First-principles data

- Pt2PdGe2 (space group Amm2), 2.5 GPa: r2SCAN meta-GGA mean atomic volume 15.8 Å^3/atom
- NaZnHBr2 (space group Pmmm), 15 GPa: GLLB-SC calculated bandgap 2.30 eV
- CoFeF4 (space group Cmmm): PBEsol+U largest atomic spin magnetic moment 3.785 Bohr magnetons
- Zn4SSe3 (space group Cm), Cm-type order, 46% pairs of dissimilar atoms: DFT (PBEsol) (remark: doubtful: it relaxed to a cell whose proportions differ from the given one's by over 8%) ΔHf -0.70 eV atom⁻¹
- Gd2LaNi13C2 (space group P6/mmm): PBE+U magnetic moment per atom 0.66 Bohr magnetons per atom
- cubic GeTe (space group Fm-3m): DFT (PBEsol) mean atomic volume 25.7 Å^3/atom [expt.: volume 27.16 Å³/atom (diffraction)]
- HgBe4Te5 (space group I-4m2): SevenNet-l3i5 (machine-learned potential) shear modulus (VRH average) 20.29 GPa, modulus of elasticity (Hill average) 52.75 GPa, elastic constant C11 74.44 GPa, elastic constant C12 18.26 GPa, elastic constant C13 35.21 GPa, elastic constant C33 71.31 GPa
- NaSbSSe (space group R3m): GW (G₀W₀@PBE) calculated bandgap 1.37 eV
- BaSrNI (space group R3m): DFT (PBE) lowest optical phonon frequency at Γ (imaginary shown as negative) 55.56 cm-1
- Ge2Au2Te5 (space group P-3m1), P-3m1 order with 0% unlike pairs: vdW-DF-cx (remark: doubtful: it includes the strain energy of another functional's geometry) energy difference ΔE with respect to the P-3m1 arrangement having 29% dissimilar-atom pairs 1.004 meV/atom
- NaBO2 (space group Amm2): MACE-MPA-0 (machine-learned potential) ΔHf -2.19 eV atom⁻¹ [expt.: NaBO2 (R-3c): formation enthalpy -234 kcal/mol (polycrystal, 298 K, solution calorimetry)]
- Sr2WReO6 (space group Fm-3m): CHGNet 0.3.0 (machine-learned potential) mean atomic volume 13.6 Å^3/atom
- VSn2 (space group P6422), +2.4% uniaxial strain parallel to [0001]: DFT (PBE) electronic density of states near the Fermi level (within about 0.2 eV) 0.631 states/eV per atom, spin polarization ratio near the Fermi energy 22.41 %, largest atomic spin magnetic moment 0.772 Bohr magnetons
- TiAl2 (space group Cmcm): DFT (PBEsol) electronic density of states near the Fermi level (within about 0.2 eV) 0.719 states/eV per atom, Drude plasma energy ħω_p averaged over directions 3.605 eV, ⟨ρλ⟩ (orientational average) 13.70 10⁻¹⁶ Ω m²
- tetragonal BaTiO3 (space group P4mm), 2.5 GPa: HSE06 hybrid DFT calculated bandgap 3.23 eV [expt.: BaTiO3 (P4mm) at ambient pressure: band gap 3.2 eV]
- ZrNiCu (space group P-62m), -1.5% uniaxial strain parallel to [1-100]: DFT (PBE) length of lattice vector a 6.687 angstrom, unit-cell edge length c 3.480 angstrom, calculated density 7.833 g/cm³, avg. NN distance rNN 2.539 angstrom, shortest center-to-vertex distance in the Zr coordination polyhedron 2.676 angstrom, first-shell Zr bond distance (max.) 2.948 angstrom
- B2 ScAg (space group Pm-3m): DFT (PBEsol) bulk elastic modulus 92 GPa
- CoF2 (space group P42/mnm), -3.6% biaxial strain in the (001) plane: PET-OMat-S (machine-learned potential) E_strained − E_unstrained 14.11 meV/atom, direction-averaged in-plane stress σip (positive for tension) -5.395 GPa
- Pt3Cd3Ga2 (space group Pmm2), -0.8% uniaxial strain parallel to [001]: DFT (PBE) average lateral strain 0.264 %
- Pt2S2SeTe (space group C2/m), +1% uniaxial strain parallel to [010]: r2SCAN+D3(BJ) first-shell Te bond distance (max.) 2.679 angstrom, average lateral strain -0.925 %
- W2Mo2S3Se5 (space group P3m1): GLLB-SC reciprocal of the direction-averaged inverse hole effective mass 0.986 m_e
- InS, two-dimensional crystal, in-plane uniaxial ε = -0.75%, ⊥ shortest lattice translation: TPSS effective mass of electrons 0.26 m_e
- WTaS2Se2 (space group Pm): optB88-vdW (remark: doubtful: it includes the strain energy of another functional's geometry) ΔHf -0.90 eV atom⁻¹
- α-WSi2, (100) in-plane biaxial strain of -0.5%: MACE-MPA-0 (machine-learned potential) mean atomic volume 13.4 Å^3/atom [expt.: unstrained WSi2 (I4/mmm): volume 13.48 Å³/atom (diffraction)]
- Si2GeSn (space group P3m1), (0001) in-plane biaxial strain of -2%: DFT (PBE) (remark: without LO-TO splitting) top zone-centre optical mode 376 cm-1
- GeSi2O6 (space group C222): r2SCAN meta-GGA (remark: doubtful: it includes the strain energy of another functional's geometry) ΔHf -2.60 eV atom⁻¹
- AuAg3In (space group R3m), +1.5% biaxial strain in the (0001) plane: rSCAN electronic density of states near the Fermi level (within about 0.2 eV) 0.310 states/eV per atom
- tetragonal PbTiO3 (space group P4mm), +1% biaxial strain in the (110) plane: optB88-vdW (remark: doubtful) effective mass of electrons 0.90 m_e
- hexagonal diamond Si, +0.5% uniaxial strain parallel to [1-100]: DFT-LDA lowest optical phonon frequency at Γ (imaginary shown as negative) 99.29 cm-1
- WTi3O8 (space group C2/m), (001) in-plane biaxial strain of +2%: DFT (PBEsol) (remark: doubtful) E_strained − E_unstrained 7.422 meV/atom, direction-averaged in-plane stress σip (positive for tension) 5.880 GPa
- MgLaYO4 (space group I4mm): DFT-LDA (remark: doubtful) reciprocal of the direction-averaged inverse hole effective mass 1.455 m_e
- Lu2MoN2O2 (space group P-6m2): MACE-MPA-0 (machine-learned potential) (remark: without LO-TO splitting) top zone-centre optical mode 574 cm-1